r2SCAN+rVV10 run on wurtzite ZnTe in P63mc finished: rigidity modulus = 24.7 GPa, elastic modulus (E) = 64.0 GPa, Poisson ratio = 0.29, mass density = 5.70 g/cm^3, bulk modulus under hydrostatic loading = 52.0 GPa, universal anisotropy index A^U = 0.28; vs measured: ZnTe (F-43m): shear modulus 23.5 GPa, Young's modulus 61.1 GPa, Poisson's ratio 0.31; ZnTe (cubic, F-43m): density 5.636 g/cm³ (single crystal, 298 K); ZnTe (zincblende, F-43m): bulk modulus 51 GPa
r2SCAN run on monoclinic ScTiNiSi2 in C2/m finished: rigidity modulus = 84.9 GPa, elastic modulus (E) = 213 GPa, Poisson ratio = 0.26, mass density = 4.63 g/cm^3, bulk modulus under hydrostatic loading = 145 GPa, universal anisotropy index A^U = 0.11
r2SCAN run on Ba4SrAl5Ge in P-6m2 finished: rigidity modulus = 21.6 GPa, elastic modulus (E) = 53.5 GPa, Poisson ratio = 0.24, mass density = 4.16 g/cm^3, bulk modulus under hydrostatic loading = 33.7 GPa, universal anisotropy index A^U = 0.02
r2SCAN run on tetragonal LaAu5Ga2Sn in P4/mmm finished: rigidity modulus = 20.5 GPa, elastic modulus (E) = 57.5 GPa, Poisson ratio = 0.40, mass density = 12.7 g/cm^3, bulk modulus under hydrostatic loading = 97.1 GPa, universal anisotropy index A^U = 0.70
r2SCAN run on orthorhombic ordered Zr0.5Ti0.5O2 in P21212 finished: rigidity modulus = 81.7 GPa, elastic modulus (E) = 217 GPa, Poisson ratio = 0.33, mass density = 4.95 g/cm^3, bulk modulus under hydrostatic loading = 207 GPa, universal anisotropy index A^U = 0.34; vs measured: Zr0.5Ti0.5O2 (alloy, Pbcn): Young's modulus 161 GPa (impulse excitation on ceramics of several porosities); Zr0.5Ti0.5O2 (columbite-type (alpha-PbO2), disordered cations, Pbcn): bulk modulus 144 GPa (ceramic, 300 K, high-pressure x-ray diffraction); Zr0.5Ti0.5O2 (orthorhombic, Pbcn): density 5.15 g/cm³ (theoretical density from unit cell)
r2SCAN run on monoclinic ordered Sc0.125Ga0.875N in Cm finished: rigidity modulus = 95.0 GPa, elastic modulus (E) = 244 GPa, Poisson ratio = 0.28, mass density = 5.70 g/cm^3, bulk modulus under hydrostatic loading = 187 GPa, universal anisotropy index A^U = 0.06
r2SCAN+U run on La4Ni3O8 in I4/mmm finished: rigidity modulus = 60.4 GPa, elastic modulus (E) = 159 GPa, Poisson ratio = 0.31, mass density = 6.87 g/cm^3, bulk modulus under hydrostatic loading = 140 GPa, universal anisotropy index A^U = 1.6; vs measured: bulk modulus 134 GPa (synchrotron powder XRD in a diamond anvil cell)
r2SCAN run on hexagonal Sr5Al5Ge in P-6m2 finished: rigidity modulus = 23.2 GPa, elastic modulus (E) = 58.1 GPa, Poisson ratio = 0.25, mass density = 3.48 g/cm^3, bulk modulus under hydrostatic loading = 39.0 GPa, universal anisotropy index A^U = 0.03
r2SCAN run on monoclinic Mn4Se3S2 in C2/m finished: rigidity modulus = 32.0 GPa, elastic modulus (E) = 81.1 GPa, Poisson ratio = 0.26, mass density = 4.86 g/cm^3, bulk modulus under hydrostatic loading = 56.3 GPa, universal anisotropy index A^U = 0.23
r2SCAN run on Y2In in P63/mmc finished: rigidity modulus = 29.7 GPa, elastic modulus (E) = 75.8 GPa, Poisson ratio = 0.28, mass density = 5.70 g/cm^3, bulk modulus under hydrostatic loading = 56.7 GPa, universal anisotropy index A^U = 0.70
r2SCAN run on tetragonal Ba3Rh4Ge16 in I4/mmm finished: rigidity modulus = 25.1 GPa, elastic modulus (E) = 68.6 GPa, Poisson ratio = 0.37, mass density = 6.89 g/cm^3, bulk modulus under hydrostatic loading = 85.8 GPa, universal anisotropy index A^U = 0.35
r2SCAN run on pyrite-type SnN2 finished: rigidity modulus = 158 GPa, elastic modulus (E) = 379 GPa, Poisson ratio = 0.20, mass density = 7.40 g/cm^3, bulk modulus under hydrostatic loading = 211 GPa, universal anisotropy index A^U = 0.01; vs measured: bulk modulus 219 GPa